Simulation summary

When monoclinic lead diselenite (PbSe2O5) (P21/c) (-1% [010] uniaxial strain) is calculated with r²SCAN, the longest distance from Se to its first shell of neighbours is 1.855 Å and the mean transverse strain is 0.212 %.
When Ga3AsSb2 (I-4m2) is calculated with PBE+D3, the energy of formation is -0.2 eV/atom.
We ran GGA-PBEsol on monoclinic ordered Hf0.25Zr0.75O2 (P2) and found that its volume is 12 Å³/atom.
We ran GGA-PBEsol on hexagonal B3 N8 Nb3 (P-6) and found that its mean electron mass is 1.03 m_e.
We ran PBE+U on hexagonal Gd2 Li3 Os1 (P63/mmc) and found that its energy of formation is 0.0 eV/atom.
We ran PET-OMat-S (machine-learned potential) on a sheet of WMoSe3Te (+1.5% uniaxial strain along a shortest lattice vector) and found that its energy relative to the unstrained cell is 2.036 meV/atom and its uniaxial stress, positive in tension is 1.302 N/m.
We ran r²SCAN on rhombohedral Li2 Nb1 O6 Ta1 (R-3) (remark: doubtful: it includes the strain energy of another functional's geometry) and found that its energy of formation is -2.9 eV/atom.
When In3GaTe2Se2 (P3m1) is calculated with PBE+D3(BJ) (remark: doubtful: the gap is so narrow that the bands may be inverted), the mean electron mass is 0.05 m_e.
We ran GFN1-xTB (tight binding) on trigonal ordered InP0.5As0.5 (P3m1) and found that its elastic constant C44 is 15.04 GPa, its Poisson's ratio (Hill average) is 0.353, its Vickers hardness (empirical estimate) is 2.972 GPa, its longitudinal speed of sound in a polycrystal is 4.118 km/s, its transverse speed of sound in a polycrystal is 1.962 km/s and its elastic Debye temperature is 218.4 K.
We ran PET-MAD-S 1.6 (machine-learned potential) on tetragonal Ge1 S4 Sb2 (I-4m2) and found that its volume is 23 Å³/atom.
When hexagonal Na1 P1 Sr1 (P-62m) is calculated with HSE06@PBE, the theoretical smallest direct gap is 1.995 eV.
When rhombohedral lutetium sulfide (Lu2S3) (R-3c) is calculated with HSE06@PBE, the theoretical band gap is 3.6 eV. When it is measured, the band gap is 3.2 eV.